DFT results

orthorhombic Gd2Ni2Al (space group Immm) by r2SCAN → volume 19 Å³/atom
orthorhombic Ti2ZnN(150) surface (space group Cmcm) by r2SCAN+rVV10 → surface energy 2.0 J/m2
LaNi2Al5 (space group Immm) by isotropic Eliashberg theory in r2SCAN → superconducting temperature by isotropic Eliashberg theory in r2SCAN, with any correction for spin-orbit coupling 0.0 K
orthorhombic Li2ZnSnS4 (space group Pmn21) by r2SCAN → hydrostatic piezoelectric coefficient 0.8 pC/N, least principal strain coefficient in a field along the polar axis -4.3 pC/N, largest piezoelectric shear coefficient 9.6 pC/N, largest coupling of a shear thickness vibration 2.6 %
LiPN2 (space group I-42d) by HSE06 → calculated least direct gap 6.05 eV
monoclinic CuFeO3 (space group C2/m) by r2SCAN+U → energy of formation -1.0 eV/atom
Ca2Al2O5 (space group Ima2) by r2SCAN with the gap of HSE06, with independent particles → highest principal long-wave refractive index 1.76, energy of the single oscillator that stands for its dispersion 11.8 eV
NdCu2Ge2 (space group I4/mmm) by isotropic Eliashberg theory in r2SCAN → superconducting temperature by isotropic Eliashberg theory in r2SCAN 0.0 K
monoclinic CaMg3GeN4(40-3) surface (space group Cm) by r2SCAN (remark: may be polar) → surface energy 1.6 J/m2
SnO2 (space group Pbcn), temperature: 300 by Boltzmann equation in PET-OMat, on a structure that the potential relaxed and DFT didn't → share of the lattice thermal conductivity that is tunnelling between modes at 300 K by the Boltzmann equation in a learned potential 1.28 %, share of the heat-carrying phonons' scattering that is by four-phonon collisions at 300 K by the Boltzmann equation in a learned potential 3.1 %, free path beyond which half of the heat is carried at 300 K by the Boltzmann equation in a learned potential 81.3 nm, lattice thermal conductivity along a at 300 K by the Boltzmann equation in a learned potential 21.62 W/(m K), lattice thermal conductivity along b at 300 K by the Boltzmann equation in a learned potential 19.14 W/(m K), lattice thermal conductivity along c at 300 K by the Boltzmann equation in a learned potential 24.08 W/(m K); vs experimental value: SnO2 (P42/mnm): thermal conductivity = 98 W/(m K) (along c, 300 K); SnO2 (rutile, P42/mnm): thermal conductivity = 55 W/(m K) (in the basal plane)
tetragonal Y2PbTe (space group I41/amd), temperature: 300, mass of: Pb, mass: 127.6 by Boltzmann equation in r2SCAN+rVV10, with Pb's mass set to 127.6 → mean width of the phonons, as a share of their frequency, at 300 K by the Boltzmann equation in r2SCAN, with one element's mass changed 0.52 %, share of the lattice thermal conductivity that is tunnelling between modes at 300 K by the Boltzmann equation in r2SCAN, with one element's mass changed 2.61 %, share of the heat-carrying phonons' scattering that is by four-phonon collisions at 300 K by the Boltzmann equation in r2SCAN, with one element's mass changed 12.9 %, free path beyond which half of the heat is carried at 300 K by the Boltzmann equation in r2SCAN, with one element's mass changed 41.7 nm
orthorhombic SrIrGa4 (space group Pmma) by r2SCAN → density 7.92 g/cm³, energy above competing phases 37 meV/atom, cohesive energy 3.91 eV/atom, states at Fermi level 0.26 per eV per atom